DFT results

[DFT (PBEsol)] Pb2AlTaO6 (Pmm2): theoretical E_g = 1.5 eV
[HSEsol] HfSeTe (F-43m, No. 216): theoretical E_g = 0.2 eV
[GAM] YCuHfS4 (yttrium copper hafnium sulfide) (Imma, No. 74), lattice parameters set to ScCuHfS4 values: theoretical E_g = 0.2 eV
[HSE06 hybrid DFT] Sr3CaO4 (Pm-3m), +1% uniaxial strain along [001]: theoretical E_g = 4.8 eV
[DFT (PBEsol)] intermetallic Ta10ZrV (C2/m, No. 12): theoretical E_g = 0.0 eV
[HSE06 hybrid DFT] Pb3GeS3Se (R3m), on the lattice of Pb3SnS3Se: theoretical E_g = 1.0 eV
[AM05] MoP2 (molybdenum phosphide) (C2/m, No. 12), ε_biax = +3% in the (001) plane: theoretical E_g = 0.0 eV [lab value: unstrained MoP2 (orthorhombic Cmc21): band gap = 0 eV (metallic, no gap)]
[HSE12] CaIn4BiSb (Cm) (remark: doubtful: it relaxed to a cell whose proportions differ from the given one's by over 8%): theoretical E_g = 0.0 eV